Simulation summary

sodium alanate (NaAlH₄) [I4₁/a, no. 88], -3% biaxial strain in the (001) plane by GW (G0W0@PBE) -> calculated VBM–CBM gap 6.90 eV
HfZr3S8 [P-43m] by r2SCAN -> volume 20.6 Å^3/atom
Tl2CoGe2O6 [C2221] by r2SCAN -> magnetic moment 0.27 μB/atom
ScAlN2 [P-4m2] by PBE -> density 3.302 g/cm^3, average nearest-neighbor distance 1.981 angstrom, lattice constant a 3.278 angstrom, c 4.679 angstrom, average distance from the Sc site to its 4 nearest neighbors 2.085 angstrom
B1 gallium nitride by PBE -> energy relative to wurtzite 479.3 meV atom⁻¹
Ti₃Co₃GeSi₂ [P6̄2m, no. 189] by PBE -> volume 13.3 Å^3/atom
sodium disilicate (Na₂Si₂O₅) [P4/mmm, no. 123], +1% biaxial strain in the (100) plane by LDA -> volume 9.3 Å^3/atom; vs expt.: unstrained Na2Si2O5 (P21/c): volume = 13.09 Å³/atom (diffraction)
fluorite-type PtSn₂ by PBE -> single-crystal elastic constant C44 20.77 GPa, Poisson's ratio νH in the Hill approximation 0.379, longitudinal wave speed cL in a polycrystal 3.473 km s⁻¹, aggregate shear-wave velocity VS 1.532 km s⁻¹, elastic Debye temperature θD 180.1 K
HZO (HfZrO₄) [Pc, no. 7] by r2SCAN -> lattice constant a 5.134 angstrom, lattice parameter b 5.204 angstrom, c 5.312 angstrom, density 7.916 g/cm^3, average nearest-neighbor distance 2.081 angstrom, β angle of the conventional unit cell 99.42 degrees
MgZn₂Te₃ [P6₃mc, no. 186], on the lattice of CdZn2Te3 by HSE06@PBE -> calculated VBM–CBM gap 2.22 eV
Ba6ZrSnO2 [P4/mmm], +3% uniaxial strain along [001], other dimensions held by PET-MAD-S 1.6 (machine-learned potential) -> E_strain 4.185 meV atom⁻¹, σ (uniaxial, tension positive) 1.287 GPa
Nb4AlTe8 [F-43m] by r2SCAN (remark: doubtful) -> electronic density of states near the Fermi level (within about 0.4 eV) 0.509 states/eV per atom
NbSiC₂ [P6₃mc, no. 186] by optB88-vdW -> electronic density of states near the Fermi level (within about 0.2 eV) 0.455 states/eV per atom, Voigt–Reuss–Hill shear modulus 93.24 GPa, VRH Young's modulus 239.9 GPa, single-crystal elastic constant C11 347.8 GPa, single-crystal elastic constant C12 104.6 GPa, single-crystal elastic constant C13 109.7 GPa
TlGaBi₂ [P4/mmm, no. 123], at 1.5 GPa by PBE (remark: doubtful) -> electronic density of states near the Fermi level (within about 0.2 eV) 0.453 states/eV per atom
alpha-cesium chloride, +1.5% biaxial strain in the (110) plane by GW (G0W0@PBE) -> calculated VBM–CBM gap 7.39 eV; vs expt.: unstrained CsCl (Pm-3m): band gap = 8.3 eV
silver chromium disulfide (AgCrS₂) [P3̄m1, no. 164], on the lattice of NaCrS2 by HSEsol -> calculated VBM–CBM gap 1.28 eV
TlF [F-43m] by PBEsol -> calculated VBM–CBM gap 2.91 eV
Ba₂BiTaO₆ [Pmm2, no. 25] by r2SCAN -> volume 17.7 Å^3/atom
Sn₃Pb₃C₄Ge₂ [P3m1, no. 156], at 3 GPa by rev-vdW-DF2 -> lattice constant a 3.844 angstrom, c 19.55 angstrom, density 7.771 g/cm^3, average nearest-neighbor distance 2.285 angstrom, shortest Ge–X distance (X in the first shell) 2.539 angstrom, maximum distance from Ge to its first-shell neighbors 2.737 angstrom
Tl₃Ga₃S₂Se₄, nanosheet by MACE-MPA-0 (machine-learned potential) -> formation energy per atom -0.38 eV per atom
WMoSe2Te2 [P3m1], at 0.5 GPa by PBE+D3(BJ) -> mh* (harmonic average over directions) 1.015 m_0
CuScO2 [P63/mmc], on the lattice of CuGaO2 by PBE (remark: without LO-TO splitting) -> highest Γ-point phonon frequency 790 cm-1
Cu₂TlTe₂ [I4/mmm, no. 139], -0.5% biaxial strain in the (001) plane by PBE -> electronic density of states near the Fermi level (within about 0.2 eV) 0.343 states/eV per atom, E_strain 0.218 meV atom⁻¹, average in-plane normal stress (+ tensile, − compressive) -0.269 GPa
NaScHf₂O₆ [I4̄2m, no. 121] by optB88-vdW (remark: doubtful) -> effective mass of electrons 5.08 m_0